Calculated properties

r2SCAN+D3(BJ) gives C5H6IN3O2 (P212121) (under 1 GPa) a computed lowest direct band-gap energy E_dir of 1.725 eV. Measurements on C5H6IN3O2 (P212121) at ambient pressure find an optical gap of 2.53 eV (UV-Vis transmission cutoff). DFT-LDA predicts that RuCu3Al8 (C222) (remark: doubtful: it includes the strain energy of another functional's geometry) has a ΔEf of -0.2 eV/atom. TM gives RhNi6Cu5 (Immm) a magnetization M of 0.2 Bohr magnetons per atom. DFT-LDA predicts that YFeC2 (Cc) has a density of electronic states g(E) within roughly 0.2 eV on either side of the Fermi level of 0.520 states/eV per atom. DFT (r2SCAN) predicts that Hf2NbGa (Cmcm) (same cell size and shape as Hf2NbAl) has a compression modulus of 120 GPa. DFT (PBEsol) predicts that a sheet of BiSbTe3 has a hole effective mass mh* harmonically averaged over directions of 0.469 mₑ. optB86b-vdW predicts that Hf2MoMn3 (R-3m) has a ΔEf of -0.2 eV/atom. HISS gives TaRuPd4 (F-43m) (same cell size and shape as TaRuNi4) a computed band-gap energy of 0.0 eV. hybrid DFT (HSE06) gives BiScCl6 (R-3) a ΔEf of -1.6 eV/atom. SevenNet-0 (machine-learned potential) gives Sc4Ru (R-3m) (remark: without LO-TO splitting) a highest-frequency Γ mode without LO–TO splitting of 216 cm^-1. hybrid DFT (HSE06) gives Ti2Cr (I4/mmm) (remark: doubtful: it includes the strain energy of another functional's geometry) a ΔEf of 0.4 eV/atom. DFT (PBEsol) predicts that Ta2MnPd9 (P4/mmm) has a polycrystalline shear wave velocity of 2.737 km/s and a Debye temperature from elastic constants of 370.8 K. TM predicts that ZnHfN2 (I41/amd) has a hole effective mass mh* harmonically averaged over directions of 0.571 mₑ. MACE-MPA-0 (machine-learned potential) gives Hf4Ag3AuCu16 (P-43m) (under 3 GPa) a cell volume per atom of 14 Å^3/atom. PET-OMat-S (machine-learned potential) gives CuAu-ordered GaP0.5As0.5 (-1% biaxial strain parallel to (001)) a cell volume per atom of 22 Å^3/atom. BEEF-vdW gives Mo4MnGaSe8 (F-43m) (-3% biaxial strain parallel to (111), zero out-of-plane strain) a density of electronic states g(E) within roughly 0.4 eV on either side of the Fermi level of 0.401 states/eV per atom, a degree of spin polarisation around EF of -67.23 % and a largest atomic spin magnetic moment of 2.472 Bohr magnetons.